[PBEsol+SOC] PrNi₅ (space group P6/mmm), +2.4% equibiaxial strain in (0001), other strain components zero: maximum absolute m_orb over all atomic sites = 1.256 μB
[DFT-PBEsol] AlSe2 (space group P1) (remark: doubtful: this method may have relaxed the cell to another structure than the given one): volume per atom = 24 Å^3/atom
[r2SCAN+rVV10] Fe₂Sb₃ (space group R-3c), -0.75% isotropic strain within the (0001) plane (remark: doubtful): volume per atom = 20 Å^3/atom
[PET-OMat-S (machine-learned potential)] Ag₂CuIn₄ (space group C2/m): Voigt–Reuss–Hill shear modulus = 11.94 GPa, E_Hill = 33.33 GPa, ν_H = 0.395, polycrystalline P-wave velocity = 2.952 km s⁻¹, transverse elastic wave velocity in the polycrystal = 1.228 km s⁻¹, Debye temperature Θ_D from the average sound velocity = 147.3 K
[DFT-PBEsol] YFe2O6 (space group P-31m): ΔE_f = -2.0 eV/atom
[DFT (r2SCAN)] Nb₃Co₂NiSi₃ (space group P3m1), +2% uniaxial strain parallel to [0001]: volume per atom = 15 Å^3/atom
[DFT (r2SCAN)] FeCSi (space group C2/m), on the lattice of FeBSi: DOS within ~0.2 eV of E_F = 0.351 states/eV per atom, spin polarization around the Fermi energy = -18.04 %, maximum local spin moment = 1.625 μB
[DFT (r2SCAN)] NpSn3 (space group P4/mmm): DOS within ~0.4 eV of E_F = 0.678 states/eV per atom, maximum local spin moment = 3.913 μB; vs observed: NpSn3 (AuCu3 type, Pm-3m): ordered moment = 0.29 μB (for Np, from Mössbauer effect, not neutrons)
[hybrid DFT (HSE06)] In5Ga2Sb7 (space group R3m): calculated band-gap energy = 0.2 eV
[DFT-PBEsol] Hf3Ta3Si4 (space group Amm2): ΔE_f = -0.8 eV/atom
[N12] Nd₂CuO₄ (space group I4/mmm), same cell size and shape as Dy₂CuO₄: DOS within ~0.2 eV of E_F = 1.251 states/eV per atom, spin polarization around the Fermi energy = 93.82 %, maximum local spin moment = 2.800 μB; vs observed: unstrained Nd2CuO4 (I4/mmm): ordered moment = 1.3 μB (for Nd, 0.4 K, neutron diffraction)
[DFT-PBEsol] Hf2PbC (space group P63/mmc): DOS within ~0.2 eV of E_F = 0.387 states/eV per atom
[SCAN+rVV10] BaCa₂Cu₂Ga₂ (space group R-3m): calculated band-gap energy = 0.0 eV
[DFT-PBEsol] Ga₇P₅Sb₂ (space group R3m), +0.75% isotropic strain within the (10-10) plane: calculated band-gap energy = 0.0 eV
[hybrid DFT (HSE06)] Sn2WMoSe8 (space group P3m1), +6.75% shear strain between [0001] and [1-100]: calculated band-gap energy = 0.0 eV
[DFT-PBEsol] BaBi₂In₂O₇ (space group R32): m_e* = 1.25 mₑ